DFT results

| crystal | space group | case | method | remark | net magnetic moment μ [μB/atom] | experimental value |
|---|---|---|---|---|---|---|
| Mn$_{4}$Pt$_{3}$Co$_{2}$ | C2/m | - | DFT (PBEsol) | - | 1.74 | - |
| PtNiO$_{3}$ | R-3 | - | HISS | not the ground state | 0.40 | - |
| Zn2Ge3O8 | - | (100) film, about 10 Å thick (on the ordered crystal's own axes), with Cu for the outermost Zn | DFT (PBEsol) | - | 0.08 | - |
| MnTa$_{2}$ | I4/mmm | (0 0 1) facet, 4.8-Å-thick slab | DFT (PBEsol) | - | 0.25 | - |
| Al$_{2}$Pt$_{3}$Ni$_{3}$ | Fmmm | - | optB88-vdW | - | 0.14 | - |
| NiPt$_{2}$Fe$_{2}$Mn | P4/mmm | - | r2SCAN meta-GGA | not the ground state | 1.90 | - |
| Co$_{2}$RuLa | R3m | (11-20) facet, 8.3-Å-thick slab | AM05 | - | 0.67 | - |
| Pd$_{2}$Co | I4/mmm | (0 0 1) facet, 22.2-Å-thick slab | r2SCAN meta-GGA | - | 0.92 | - |
| RbMnVBr6 | P312 | (11-20) surface, 13.3 Å film | GAM | - | 0.78 | - |
| Al$_{3}$CrLa$_{2}$ | P6$_{3}$/mmc | (10-10) facet, 4.9-Å-thick slab | r2SCAN meta-GGA | - | 0.49 | - |
| CoFeSi | - | slab cut parallel to the (010) plane, around 7 angstroms thick, outermost cobalt swapped out for rhodium | DFT (PBEsol) | - | 0.89 | - |
| ThCr2Si2-type Fe2Ge2Tb | I4/mmm, No. 139 | - | r2SCAN+SOC | - | 2.13 | saturation moment per atom = 1.7 μB (in a saturating field, along c, 2 K, SQUID magnetisation at 70 kOe) |
| GaNiO$_{3}$ | - | slab cut parallel to the (001) plane, ~9 Å slab cut parallel to the {0001} planes of the hexagonal parent structure | DFT (PBEsol) | - | 0.20 | - |
| VMg$_{2}$Br$_{6}$ | C2/m | - | DFT-LDA | - | 0.33 | - |
| Mn$_{3}$Ta$_{2}$Si | P6$_{3}$/mmc | (10-10) facet, 12.5-Å-thick slab | HISS | doubtful: the cells may be in different spin or electronic states, so their differences needn't come from the stated change | 1.22 | - |
| OsCrKO$_{6}$ | P312 | (11-20) facet, 7.6-Å-thick slab | HSE06 hybrid DFT | not the ground state | 0.11 | - |
| tetragonal OsCoSr$_{2}$O$_{6}$ | - | (1 0 0) facet, 8.2-Å-thick slab | HSE06 hybrid DFT | - | 0.63 | - |
| GaGd$_{3}$O | Pm-3m | - | r2SCAN-L | - | 4.27 | - |
| AlAu$_{2}$Ti | P4/mmm | - | r2SCAN+rVV10 | - | 0.28 | - |
| In$_{4}$NiCoSc$_{6}$ | I4/mmm | - | WC | doubtful: a missing or small moment may come from starting with too little spin, or none | 0.00 | - |
| SrRuFeO6 | P312 | - | r2SCAN+rVV10 | - | 0.67 | - |
| MnP-type FeAs | Pnma | (001) surface, 5.9 Å film | HSE06 hybrid DFT | not the ground state | 1.37 | - |
| Co$_{2}$BaF$_{6}$ | P-31m | (11-20) facet, 8.0-Å-thick slab | DFT (PBEsol) | - | 0.67 | - |
| Pt$_{2}$Fe | I4/mmm | (0 0 1) facet, 5.7-Å-thick slab | LDA+SOC | - | 1.19 | - |